Simulation summary

* RhMnSrAs2 (F222, #22): MS-B86bl (remark: doubtful: it includes the strain energy of another functional's geometry) E_form -0.7 eV per atom
* AuAg (R-3m, #166): MS-B86bl DOS within ~0.2 eV of EF 0.272 states/eV per atom, average Fermi velocity 13.46 10⁵ m/s
* Pb3O4 (Pbam), +1% biaxial strain in the (001) plane: r2SCAN-L calculated lowest direct bandgap 1.786 eV
* C13H11Br2N2Sb (Cm, #8): DFT-PBEsol (remark: without LO-TO splitting) highest-frequency Γ mode without LO–TO splitting 3115 1/cm
* AuCrTe4 (P2/m, #10): DFT-r2SCAN (remark: doubtful: it includes the strain energy of another functional's geometry) E_form -0.2 eV per atom
* Sr2SnP2 (Immm): DFT-r2SCAN E_form -0.9 eV per atom
* FeOBr (P2/c): rVV10 volume per atom 18 Å³ per atom
* Co7RuTa4 (P2/m, #10), biaxially strained by +2.4% in the (001) plane, cell otherwise fixed: DFT-PBEsol (remark: doubtful) strain energy 24.69 meV per atom
* CoRh5 (P4/mmm, #123), -2% strain applied along the [001] axis: DFT-PBEsol calculated E_gap 0.0 eV
* Al2NaAgTe4 (I-4, #82): PET-OMat-S (machine-learned potential) E_form -0.5 eV per atom
* Hg3SnPb2As3Sb3 (Cm): PET-MAD-S 1.6 (machine-learned potential) G_Hill 12.37 GPa, E_VRH 33.81 GPa, Poisson's ratio (Hill) 0.367, polycrystalline longitudinal elastic wave velocity vl 2.832 km s⁻¹, S-wave velocity of the polycrystalline material 1.297 km s⁻¹, Debye temperature (elastic) 136.4 K
* C10H10Cl2CdN6O2 (P-1, #2): r2SCAN+D3(BJ) volume per atom 11 Å³ per atom
* uranium nitride chloride (UNCl) (P4/nmm, #129): PBEsol+SOC maximum spin magnetic moment on a single atom 1.464 Bohr magnetons, highest atom-resolved orbital moment mL in absolute value 1.568 Bohr magnetons
* Cd3SeTe2 (Immm, #71): DFT-r2SCAN DOS within ~0.2 eV of EF 0.258 states/eV per atom
* nitrogen (N) (Immm, #71), external pressure of 3 GPa: vdW-DF-cx volume per atom 16 Å³ per atom
* SrAu4As2 (R-3m, #166): PET-MAD-S 1.6 (machine-learned potential) elastic tensor component C44 7.13 GPa, Poisson's ratio (Hill) 0.429, polycrystalline longitudinal elastic wave velocity vl 2.722 km s⁻¹, S-wave velocity of the polycrystalline material 0.960 km s⁻¹, Debye temperature (elastic) 117.5 K
* CrNb3TiN5 (Imm2, #44): DFT-PBEsol DOS within ~0.2 eV of EF 0.446 states/eV per atom, spin polarization around the Fermi energy 7.45 %, maximum spin magnetic moment on a single atom 1.881 Bohr magnetons
* HfSiCSn (Pmm2, #25): DFT-r2SCAN calculated density 7.438 g cm⁻³, mean distance to the closest neighbouring atom 2.287 Å, lattice constant a 3.161 Å, lattice parameter b 3.305 Å, unit-cell edge length c 14.42 Å, average distance from the Hf site to its 8 nearest neighbors 3.025 Å
* L21 FeCo2Si, -1.5% strain applied along the [111] axis: DFT-PBEsol net spin moment 1.3 μ_B/atom; vs measured: unstrained FeCo2Si (Heusler L2_1, Fm-3m): saturation moment per atom = 1.5 μB (low temperature magnetometry)
* Pt2Li (Fd-3m, #227): DFT-PBEsol volume per atom 16 Å³ per atom; vs measured: volume = 18.29 Å³/atom (diffraction)
* tantalum disulfide (TaS2), free-standing 2D crystal: DFT-PBEsol DOS within ~0.2 eV of EF 0.759 states/eV per atom
* ScYCs2Se4 (P-3m1, #164): DFT-HSE06 calculated density 4.822 g cm⁻³, mean distance to the closest neighbouring atom 3.009 Å, lattice constant a 4.146 Å, unit-cell edge length c 16.55 Å, average distance from the Se site to its 3 nearest neighbors 2.826 Å
* TcPt3O6 (Cmmm), +3% biaxial strain in the (010) plane: vdW-DF3-opt1 DOS within ~0.2 eV of EF 0.433 states/eV per atom, strain energy 20.98 meV per atom, mean in-plane stress σ∥ (positive = tensile) 10.36 GPa
* MnPbZnMgO6 (R3, #146): DFT-PBEsol calculated E_gap 0.8 eV